Calculations on wurtzite magnesium oxide(10-10) (P6_3mc, hexagonal) (8.6 Å film) with PBEsol yield a calculated VBM–CBM gap of 2.88 eV. Measurements on bulk MgO (phase not stated) find a band gap of 7.8 eV (bulk value, approximate).
With PBEsol, we obtain for a (001)-oriented surface of Ta (tantalum) (Im-3m, cubic) (16.6 Å film) a work function Φ of 3.89 eV. Experimentally, it has a work function of 4.15 eV (single crystal, (001) face).
Calculations on the (111) surface of Au (Fm-3m) (16.5 Å film) with PBEsol+D3 yield an electronic density of states near the Fermi level (within about 0.2 eV) of 0.256 states/eV per atom.
With HSE06, we obtain for a sheet of BN (P-6m2) (3 layers) a calculated VBM–CBM gap of 5.75 eV. As measured, BN (P-6m2) has an optical gap of 5.83 eV (film, 1 layer, UV-vis absorption).
Calculations on a neutral Mo vacancy (V_Mo) in intermetallic MoPt2 (Immm, orthorhombic) (27-atom cell) with r2SCAN yield an electronic density of states near the Fermi level (within about 0.4 eV) of 0.640 states/eV per atom.
With PBEsol, we obtain for a neutral Y vacancy (V_Y) (site 2 of 3) in lanthanum yttrium lutetium oxide La2Y3LuO9 (Cm, monoclinic) (30-atom cell, from the pure elements) (remark: doubtful: it includes the strain energy of another functional's geometry) a formation energy of 12.84 eV.
With revPBE, we obtain for CsCl-type cobalt aluminide an electronic density of states near the Fermi level (within about 0.2 eV) of 0.402 states/eV per atom and a mean Fermi speed of 2.893 10⁵ m/s.
Calculations on As replacing Se (As_Se) (site 2 of 5) in W2Ta2Se5Te3 (P3m1, trigonal) (1 in 15) with PET-OMAD-S (machine-learned potential) (remark: doubtful: it includes the strain energy of another functional's geometry) yield an energy of substitution of 1.48 eV.
With PBEsol, we obtain for Hg substituting for Au (site 4 of 5) in Ag9Au5 (P3m1) (20% Hg) (remark: doubtful) a c-axis lattice parameter of 33.04 angstrom.
Calculations on the (110) surface of NaC (I41/acd) (4.8 Å film) with HSE06@PBE yield an ionization potential (IP) of 5.57 eV.
Calculations on a slab model of the (110) surface of intermetallic Co2Pd (about 7 Å thick ({100} on the underlying cubic axes), with Ag for the outermost Pd) with PBE yield an electronic density of states near the Fermi level (within about 0.2 eV) of 0.876 states/eV per atom, a near-EF spin polarization of -65.07 % and a maximum site-projected spin moment of 1.874 μB.
Calculations on the barium strontium zinc sulfide Ba7SrZn4S12 (Pm, monoclinic) with PET-MAD-S 1.6+D3(BJ) (machine-learned potential) yield a B0 of 47 GPa.
With PBE, we obtain for a (100)-oriented surface of titanium niobium oxide TiNbO4 (Cmmm, orthorhombic) (9.9 Å film) an electronic density of states near the Fermi level (within about 0.2 eV) of 0.408 states/eV per atom.
With PET-OMat-S (machine-learned potential), we obtain for NbZrCN (P4/mmm) an average volume per atom of 11.8 Å³/atom.
With MACE-MPA-0 (machine-learned potential), we obtain for a (001)-oriented surface of cobalt palladium germanide CoPdGe2 (P2_1, monoclinic) (9.7 Å film) a surface energy per unit area of 0.85 J/m2.
Calculations on a 2D sheet of SnSb2Te4 (R-3m, rhombohedral) (1 layer) with r2SCAN+rVV10 yield an EA of 4.20 eV.
With PBE, we obtain for Ga replacing Fe (Ga_Fe) (site 2 of 2) in iron cobalt silicide FeCoSi (P-3m1, trigonal) (under -1.2% of biaxial strain in the (0001) plane (on the ordered crystal's own axes), 25% Ga) an electronic density of states near the Fermi level (within about 0.4 eV) of 0.633 states/eV per atom, a near-EF spin polarization of 4.10 %, a net spin magnetization integrated over the cell of 7.364 μB and a maximum site-projected spin moment of 2.763 μB.
With r2SCAN+rVV10, we obtain for the titanium vanadium nitride Ti2VN3 (I4/mmm, tetragonal) (remark: doubtful: it includes the strain energy of another functional's geometry) an enthalpy of formation of -1.78 eV per atom.
Calculations on alpha-dicobalt silicide(100) (7.2 Å film) with PBEsol yield a work function Φ of 4.55 eV.
Calculations on a neutral Ge vacancy (V_Ge) in GeSi2N4 (Cc, monoclinic) (28-atom cell, from the pure elements) with r2SCAN (remark: doubtful: it includes the strain energy of another functional's geometry) yield a formation energy of 8.20 eV.
With rev-vdW-DF2, we obtain for a neutral Te-on-Se antisite (site 4 of 4) in Pt3TeSSe4 (Cm) (27-atom cell) an electronic density of states near the Fermi level (within about 0.4 eV) of 0.287 states/eV per atom.
Calculations on a neutral Bi vacancy (V_Bi) (site 1 of 2) in calcium cadmium bismuth oxide CaCdBi4O12 (Pm, monoclinic) (36-atom cell, from the pure elements) with MACE-MPA-0 (machine-learned potential) yield a formation energy of 8.77 eV.
With SevenNet-0 (machine-learned potential), we obtain for the cesium rubidium bismuth fluoride CsRbBi2F8 (P2/m, monoclinic) a G_VRH of 18.02 GPa, a Young's modulus E in the Hill approximation of 47.04 GPa and a frequency of the highest optical mode at Γ in the computed cell of 410.8 cm-1.
Calculations on wurtzite cadmium selenide (P6_3mc, hexagonal) with r2SCAN yield a calculated largest energy gap near the Fermi level of 1.138 eV and a calculated energy of the lowest unoccupied state relative to the highest occupied state of 1.138 eV. Measurements on it find a band gap of 1.74 eV (hexagonal).
With LDA, we obtain for Mo4S3Te4Se (Pm, monoclinic) an effective mass of electrons of 0.56 mₑ.
With r2SCAN, we obtain for Cu replacing Ni (Cu_Ni) in sodium nickel oxide Na2NiO2 (C2/m, monoclinic) (1 in 7) a net spin magnetization integrated over the cell of 1 μB and a maximum site-projected spin moment of 0.616 μB.
With PBEsol, we obtain for ordered Ni2Ge0.5Si0.5(100) (Pmn2_1, orthorhombic) (3.7 Å film) a work function Φ of 4.81 eV.
With AM05, we obtain for a (11-20)-oriented surface of Al2O3 (aluminum oxide) (R3m, rhombohedral) (4.5 Å film) an EA of 3.54 eV. Experimentally, Al2O3 (phase not stated) has an electron affinity of 1 eV.
Calculations on AlCu (P-6m2) with r2SCAN (remark: doubtful: it includes the strain energy of another functional's geometry) yield an enthalpy of formation of -0.14 eV per atom. In the lab, AlCu (C2/m) shows a formation enthalpy of -9.8 kcal/mol (298 K).
Calculations on wurtzite zinc telluride(11-20) (4.4 Å film) with PBEsol (remark: doubtful: it includes the strain energy of another functional's geometry) yield a surface energy per unit area of 0.26 J/m2. In the lab, ZnTe (F-43m) shows a surface energy of 0.56 J/m² ((110) face, fracture energy, fracture experiments).
With PBE, we obtain for ordered Hf0.75Zr0.25 (Pmm2, orthorhombic) an electronic density of states near the Fermi level (within about 0.4 eV) of 0.916 states/eV per atom.
Calculations on a 2D sheet of Bi2Te2S with PBE+D3(BJ) (remark: doubtful) yield a hole effective mass (harmonic mean over directions) of 0.354 mₑ.